Simulation summary

Compound	Space group	System	Functional	Remark	Result	expt.
WCo2Ni2Si7	R3m	-	r2SCAN meta-GGA	-	E_f -0.31 eV/atom	-
GeSi3	P2/m	(001) surface, 6.7 Å film, hydrogen-capped	r2SCAN meta-GGA	-	computed E_g^dir 1.278 eV	-
wurtzite BP	P63mc	(10-10) surface, 11.1 Å film	DFT-LDA	-	EA 4.71 eV	-
2H-LaBr2	P63/mmc	sheet, 1 layer	PBE+D3	-	WF 4.05 eV	-
Sr3Hg2	P4/mbm	-	r²SCAN+SOC	doubtful: it includes the strain energy of another functional's geometry	E_f -0.54 eV/atom	-
Mg2Cd3HgTe6	C2	-	DFT (PBEsol)	-	computed E_gap 0.86 eV	-
HfSeS	Cm	-	PET-OMat-S+D3(BJ) (machine-learned potential)	-	E_f -1.52 eV/atom	-
Ni3Sn (100) surface	Pmmn	8.4 Å thick layer	DFT (PBEsol)	-	WF 4.85 eV	-
c-BN (110) surface	-	10.2 Å thick layer	vdW-DF-cx	doubtful: it includes the strain energy of another functional's geometry	γ_surf 3.40 J/m^2	-
monoclinic HfO2	-	neutral hafnium-site vacancy (V_Hf), supercell size: 24 atoms	HSE06 hybrid DFT	-	computed widest gap in the density of states around E_F 3.035 eV; computed electronic gap between occupied and empty levels 0.363 eV; net spin magnetic moment per cell 4 μ_B; maximum site-projected spin moment 0.747 μ_B	undoped HfO2 (monoclinic, P21/c): band gap 5.7 eV
BaS2	Cmcm	-	DFT (PBEsol)	-	cell parameter a 5.283 Å; unit-cell edge length b 11.53 Å; unit-cell parameter c 5.980 Å; density 3.672 g/cm3; average nearest-neighbor distance 2.475 Å; shortest interatomic distance 2.127 Å	BaS2 (YbS2 type, C2/c): density 3.84 g/cm³ (single crystal, X-ray density, X-ray diffraction)
NaFeAs	P4/nmm	neutral iron-site vacancy (V_Fe), 24-atom supercell, elemental reference states	DFT-LDA	-	defect formation energy 0.73 eV	-
Al2Cu	P-3m1	-	DFT (PBEsol)	-	volume 14.3 A^3/atom	Al2Cu (I4/mcm): volume 14.96 Å³/atom (diffraction)
fluorite CdF2	Fm-3m	-	DFT-LDA	-	computed E_gap 2.73 eV	band gap 8.0 eV (approximate value)
TaSSe	P6_3mc	2D sheet, 4L	SCAN	doubtful	WF 5.66 eV	-
HfZr3Ge2Si6	C2	-	DFT (PBE)	doubtful: it includes the strain energy of another functional's geometry	Hf2GeSi3–Zr2GeSi3 mixing energy (C2 endmembers as reference) -0.095 meV per atom	-